Calculated properties

Formula, Symmetry, Method, Remark, Mean atomic volume [A^3/atom], experiment
TiPtAl2, P4/mmm, PBEsol, -, 15.0, -
MgTaRu2, Fm-3m, PBEsol, -, 14.8, -
Ba2SrAg, Pnma, r2SCAN+SOC, -, 47.8, -
TaNbNiSi2, Cm, MACE-MPA-0 (machine-learned potential), -, 14.1, -
Mg3PdAl3Sn2, P-62m, PBEsol, -, 19.8, -
ScInCrWO8, P3m1, HSE06, -, 17.9, -
Li4Sr2AsPH2, Amm2, WC, -, 16.5, -
CrRhAs, P-62m, MACE-MPA-0 (machine-learned potential), not the ground state, 15.1, volume 14.58 Å³/atom (diffraction)
Ag6Al, R-3, PET-OMat-S (machine-learned potential), -, 17.4, -
TiRh2Fe, C2/m, r2SCAN, doubtful: it relaxed to a cell whose proportions differ from the given one's by over 8%, 13.9, -
NiAuSn8Sb10, Cmmm, PBEsol, -, 26.6, -
CdInPSe, R3m, PET-MAD-S 1.6 (machine-learned potential), -, 27.1, -
Fe2Ni3Cu, P4/mmm, r2SCAN, -, 11.1, -
HfZrSiGeO8, I-4m2, SOGGA, -, 11.2, -
Ca2Pb2Te3S, I4/mmm, MS0, -, 31.6, -
AgCdHgBSe4, I-4, r2SCANh, -, 23.9, -
Mg2ZnCdTeSe3, Cm, PBEsol, -, 27.2, -
AuZn2Ga, P4/mmm, PBEsol, -, 15.6, -
Y3Cu2Ag, P4/mmm, WC, -, 20.8, -
RbAgC2, P4/mmm, HSE06, -, 27.5, -
Sr2Ag2ZrSe2S3, C2/m, r2SCAN, -, 23.8, -
KScSeS, C2/m, MACE-MPA-0 (machine-learned potential), -, 24.9, -
Ca2LaYAl4Si4, C2/m, r2SCAN+SOC, -, 22.0, -
BaAgAuSnSe4, C2, PBEsol, -, 27.8, -